DFT results

compound & space group & system & functional & remark & result & expt. \\
\hline
AlIn$_2$N$_3$ & Cmc2$_1$ & - & PET-OMAD-S (machine-learned potential) & - & average volume per atom 13.6 Å³/atom & - \\
Pb$_2$Zn$_2$SSe$_3$ & R3m & - & DFT (r2SCAN) & - & calculated E$_g$ 0.70 eV & - \\
SrAu$_2$GeO$_4$ & I222 & ε_[010] = -2%, uniaxial & revPBE0 & - & calculated minimum direct band gap 2.842 eV & - \\
CaMgCo$_4$ & F$\bar{4}$3m & - & DFT (r2SCAN) & doubtful: it includes the strain energy of another functional's geometry & formation energy from the elements 0.10 eV/atom & - \\
NaLiZnS$_2$ & P3m1 & (0001) biaxial strain, ε$_∥$ = +1.5%, ε$_⊥$ = 0 & hybrid DFT (HSE06) & - & calculated E$_g$ 2.90 eV & unstrained NaLiZnS2 (alloy, P-3m1): band gap 3.41 eV (UV-Vis transmission) \\
CuZrF$_6$ & P2$_1$/c & - & LDA (VWN) & - & total magnetic moment per atom 0.00 Bohr magnetons per atom & - \\
Co$_3$RuAg$_6$Cu$_6$ & Pm & ε_[100] = -0.5%, uniaxial & HISS & - & density of electronic states g(E) within roughly 0.4 eV on either side of the Fermi level 0.250 states/eV per atom; spin polarisation near the Fermi level -16.14 %; largest atomic spin magnetic moment 2.224 Bohr magnetons & - \\
CuPbSeF & P4/nmm & - & DFT-PBEsol & - & incompressibility 73 GPa & - \\
V2W2C3 & C2/m & - & DFT (r2SCAN) & - & ρ 11.35 g/cm3; ⟨d$_{NN}$⟩ 2.057 angstrom; a 9.795 angstrom; b-axis lattice constant 2.974 angstrom; c-axis lattice parameter 5.143 angstrom; β angle of the conventional unit cell 99.03 ° & - \\
NiAu & R$\bar{3}$m & fixed PdAu cell & DFT (r2SCAN) & doubtful & density of electronic states g(E) within roughly 0.2 eV on either side of the Fermi level 1.246 states/eV per atom; Fermi velocity averaged over the Fermi surface 3.121 10⁵ m/s & - \\
NbMo & R$\bar{3}$m & - & DFT (LDA) & - & density of electronic states g(E) within roughly 0.2 eV on either side of the Fermi level 0.832 states/eV per atom; Fermi velocity averaged over the Fermi surface 6.210 10⁵ m/s; energy difference ΔE with respect to the Imm2 phase 371.0 meV per atom & - \\
MoTi4N5 & I4/mmm & on the lattice of HfTi4N5 & DFT (r2SCAN) & - & density of electronic states g(E) within roughly 0.2 eV on either side of the Fermi level 0.455 states/eV per atom; isotropic shear modulus μ (Hill approximation) 149.4 GPa; Hill-averaged Young's modulus 375.7 GPa; elastic tensor component C$_{11}$ 479.1 GPa; elastic tensor component C$_{12}$ 184.8 GPa; elastic tensor component C$_{13}$ 117.4 GPa & - \\
Cu$_5$Zn$_2$Ga & I4/mmm & ε_[110] = +3.6%, uniaxial & DFT (r2SCAN) & - & average transverse strain -1.466 % & - \\
C26H26Br2N2O3 & P-1 & - & rVV10 & doubtful & hole effective mass (harmonic mean over directions) 2.099 m₀ & - \\
La$_2$Y$_3$ScO$_9$ & P3m1 & - & MS1 & - & electron effective mass m* 1.59 m₀ & - \\
PtCu$_5$Al$_4$ & P3m1 & (0001) plane strained biaxially by -2.4% & r2SCAN+D3(BJ)-ATM+SOC & - & density of electronic states g(E) within roughly 0.2 eV on either side of the Fermi level 0.293 states/eV per atom & - \\
Cs2TaBr4I2 & I4/mmm & - & PBEsol+SOC & doubtful: a missing or small moment may come from starting with too little spin, or none & density of electronic states g(E) within roughly 0.2 eV on either side of the Fermi level 0.936 states/eV per atom & - \\
C$_3$H$_5$NSe$_2$ & P$\bar{1}$ & - & rVV10 & - & average volume per atom 12.8 Å³/atom & - \\
CsVSe2 & C2/c & spins alternating (010) planes & hybrid DFT (HSE06) & - & total magnetic moment per atom 0.00 Bohr magnetons per atom & - \\
Ga$_6$AlPSb$_6$ & Imm2 & - & optB86b-vdW & doubtful: it includes the strain energy of another functional's geometry & formation energy from the elements -0.16 eV/atom & - \\
CoAg$_4$Cu$_3$ & Pm & - & PET-OMat-S (machine-learned potential) & - & incompressibility 109 GPa & - \\
CO$_2$ & C2/c & - & DFT (r2SCAN) & - & calculated minimum direct band gap 7.233 eV & - \\
CaBeP$_2$Te$_3$Se$_3$ & P1 & - & PET-MAD-S 1.6+D3(BJ) (machine-learned potential) & without LO-TO splitting & ω$_{max}$(Γ) 520 cm⁻¹ & - \\
Sr$_3$TiPbO$_7$ & I4mm & - & HSEsol & - & calculated minimum direct band gap 3.522 eV; hole effective mass (harmonic mean over directions) 0.505 m₀ & - \\
HfMo$_3$N$_2$ & P4mm & - & DFT-PBEsol & - & lowest optical phonon frequency at Γ (imaginary shown as negative) 116.2 cm⁻¹ & - \\
AgSmS$_2$ & R$\bar{3}$m & - & DFT-PBEsol & - & elastic tensor component C$_{12}$ 70.01 GPa; elastic tensor component C$_{13}$ 54.85 GPa; elastic tensor component C$_{33}$ 75.16 GPa; elastic tensor component C$_{44}$ 13.47 GPa; largest atomic spin magnetic moment 5.291 Bohr magnetons; ν$_H$ 0.388 & - \\
lithium niobate-type ZnGeO$_3$ & - & - & hybrid DFT (HSE06) & - & calculated minimum direct band gap 3.698 eV; hole effective mass (harmonic mean over directions) 2.758 m₀ & - \\
CeCoSb$_2$ & P4/nmm & - & optB86b-vdW+SOC & - & total magnetic moment per atom 0.21 Bohr magnetons per atom & - \\
CsBe$_4$Sb$_3$ & P4/mmm & fixed CsBe$_4$As$_3$ cell & DFT-PBEsol & - & density of electronic states g(E) within roughly 0.2 eV on either side of the Fermi level 0.101 states/eV per atom & - \\
PdPtSn$_2$S$_6$ & Cm & - & r2SCAN+rVV10 & - & average volume per atom 23.4 Å³/atom & - \\
NaFeAs$_2$O$_6$ & R3 & - & DFT (r2SCAN) & not the ground state & total magnetic moment per atom 0.50 Bohr magnetons per atom & - \\
XeC2O4F2 & C2/m & - & SCAN+rVV10 & - & average volume per atom 16.1 Å³/atom & - \\